lithium niobite (LiNbO2) by GW (G0W0 from PBE) → theoretical band gap 2.36 eV
NaLaZr2O6 (Pmma), +3.6% biaxial strain in the (010) plane, other dimensions held by r2SCAN meta-GGA → theoretical band gap 3.93 eV
trigonal Mo4S7Se (P3m1), at p = 1 GPa by HSE06@PBE → theoretical band gap 1.02 eV
cubic Tl3ScF6 (thallium scandium fluoride) (Fm-3m) by DFT (PBE) → theoretical band gap 3.17 eV
tetragonal Sr2ZrTiO6 (strontium zirconium titanium oxide) (P4/mmm), at p = 6 GPa by PBE0 → theoretical band gap 4.68 eV
CdZnSSe (P3m1), +1% biaxial strain in the (0001) plane by PBE+SOC → theoretical band gap 0.99 eV [measured: Cd0.5Zn0.5S0.5Se0.5 (wurtzite, P63mc): band gap = 2.43 eV (film, 300 K, optical transmission)]
monoclinic AsGaInP (Pm), (100)-plane biaxial strain: +1.2% by HSE06@PBE → theoretical band gap 1.13 eV
hexagonal La2MoN2O2 (P-6m2), at p = 2.5 GPa by HSEsol → theoretical band gap 0.00 eV
cubic Ba2SnTiO6 (barium tin titanium oxide) (Fm-3m), [001] axis strained uniaxially by +2% by WC → theoretical band gap 2.67 eV
trigonal BrIMg (P3m1) by GW (G0W0 from PBE) → theoretical band gap 4.86 eV
trigonal Hg3SSeTe (P3m1), under biaxial strain of +1.6% in the (0001) plane, other dimensions fixed by PBE0 (remark: doubtful: the k-mesh, or the interpolation on it, may be too coarse) → theoretical band gap 0.66 eV
cubic Ba3CaCl8 (barium calcium chloride) (Pm-3m) by HSE06@PBE → theoretical band gap 5.97 eV
SiGe3 (P3m1) by PBE0 (remark: doubtful: the step to a band edge, which was taken from another method's bands, may not hold here) → theoretical band gap 1.43 eV
tetragonal CdSnO2 (cadmium tin oxide) (P4mm), at p = 4.5 GPa by rev-vdW-DF2 → theoretical band gap 0.26 eV
rhombohedral AsIn2P (R3m), [11-20] axis strained uniaxially by +3% by LAK → theoretical band gap 0.47 eV
triclinic arsenic trisulfide (As2S3) (P-1), [100] axis strained uniaxially by -0.75% by DFT-LDA → theoretical band gap 1.41 eV [measured: unstrained As2S3 (amorphous): optical gap = 2.5 eV (absorption energy)]
cubic sodium tungstate, (001)-plane biaxial strain: +0.8% by HSE06@PBE → theoretical band gap 6.44 eV
tetragonal BiGaGeS4 (I-4m2) by vdW-DF-cx → theoretical band gap 0.00 eV
orthorhombic TaNbW2Se8 (tantalum niobium tungsten selenide) (Pmm2), (010)-plane biaxial strain: -2.4% by PBE+D3(BJ) → theoretical band gap 0.00 eV
tetragonal W3MoO12 (tungsten molybdenum oxide) (I4mm), [110] axis strained uniaxially by -1.6% by HSE06@PBE → theoretical band gap 1.98 eV
rhombohedral GeSi (R-3m), keeping the SiSn lattice by SCAN → theoretical band gap 0.00 eV [measured: Si0.5Ge0.5 (alloy, amorphous): optical gap = 1.43 eV (film, hydrogenated a-Si,Ge:H, about 50 at.% Ge, magnetron sputtered, Tauc plot)]
indium monotelluride (InTe), freestanding sheet, keeping the InSe lattice by HSE06@PBE → theoretical band gap 1.71 eV
trigonal AsLa2N (P3m1) by HSE06@PBE → theoretical band gap 1.64 eV
vacancy-ordered double perovskite cesium hexabromostannate (Fm-3m) by SCAN → theoretical band gap 1.65 eV
cubic tungsten hexachloride (WCl6) (Im-3m) by HSE06 hybrid DFT → theoretical band gap 2.58 eV
tetragonal Cd3SeTe2 (I-4m2), at p = 4.5 GPa by DFT (PBE) → theoretical band gap 0.77 eV
Sc5Ga2N7 (C2/m) by DFT (PBE) → theoretical band gap 0.48 eV
RuNbS4 (ruthenium niobium sulfide), freestanding sheet by revPBE → theoretical band gap 0.00 eV
tetragonal Ti3ZrO8 (titanium zirconium oxide) (P-4m2) by DFT-LDA → theoretical band gap 2.27 eV
monoclinic iron oxychloride (FeOCl) (P2/c) by HSE06 hybrid DFT → theoretical band gap 2.76 eV [measured: FeOCl (Pmmn): band gap = 1.9 eV]
NiSi2 (Fm-3m), at 9 GPa by DFT (PBEsol) → theoretical band gap 0.00 eV
CdZn2S2Se (I-4m2), -1% uniaxial strain along [100] by AM05 → theoretical band gap 1.26 eV